DFT results

LDA (VWN) gives Fe3CoNi (Cmcm, #63) a net moment of 1.88 μB/atom.

Experimentally, LiAlSe2 (Pna21) has a band gap of 3.6 eV (powder, optical band gap). DFT-PBEsol predicts that lithium aluminum diselenide (P-3m1, #164) has a calculated band gap of 1.73 eV.

DFT (r2SCAN) predicts that Zr2VIn (P4/mmm, #123) has an energy of formation of -0.14 eV/atom.

DFT-PBEsol gives BaAu2P4 (Fddd, #70) (biaxial ε∥ = +1%, (010) plane) a lowest optical phonon at the zone centre (negative if imaginary) of 11.71 cm⁻¹.

DFT (r2SCAN) predicts that TiRhPtAl (I-4m2, #119) (in the TiCoPtAl lattice) has a mean distance to the nearest neighbour of 2.636 Å and a mean distance from the Rh site to its 12 nearest neighbours of 2.683 Å.

mBEEF gives TiSnPtSe6 (P3m1, #156) (remark: doubtful: it includes the strain energy of another functional's geometry) an energy of formation of -0.60 eV/atom.

r2SCAN+D3(BJ) predicts that Ca2SrTi2O7 (I4/mmm) (on the lattice of Ca2SrHf2O7) has a lowest optical phonon at the zone centre (negative if imaginary) of -231.8 cm⁻¹, a mean electronic relative permittivity of 4.932, a long-wavelength refractive index (mean over directions) of 2.221 and a birefringence (extraordinary less ordinary index) of -0.018.

SevenNet-0+D3(BJ) (machine-learned potential) gives CaS2O6 (R3) a lowest optical phonon at the zone centre (negative if imaginary) of 101.1 cm⁻¹.

PET-OMat-S (machine-learned potential) gives CoAl3 (P63/mmc, #194) a lowest optical phonon at the zone centre (negative if imaginary) of 115.3 cm⁻¹.

SevenNet-l3i5 (machine-learned potential) gives TiNiCuAl (P-6m2) (remark: without LO-TO splitting) a top optical phonon of 340 cm-1.

DFT (r2SCAN) predicts that La3Sb2Te (P-3m1, #164) (in the Y3Sb2Te lattice) has a resistivity times mean free path, ρλ (along c) of 24.73 10⁻¹⁶ Ω m².

vdW-DF gives Ca2MgNBi (P4/mmm) an energy of formation of -1.04 eV/atom.

DFT-PBEsol gives MgNaAgSnS4 (I-4) (+2.4% uniaxial strain along [001], other dimensions held) a static permittivity of 8.1.

DFT-PBEsol predicts that Y3C (R-3c, #167) (remark: doubtful) has a phonon-limited resistivity at 300 K of 152.3 μΩ cm.

DFT-PBEsol gives ordered CdS0.75Te0.25 (P-4m2, #115) (remark: without LO-TO splitting) a top optical phonon of 271 cm-1.

hybrid DFT (HSE06) gives ReIr3 (P63/mmc, #194) (remark: doubtful: it includes the strain energy of another functional's geometry) an energy of formation of -0.15 eV/atom.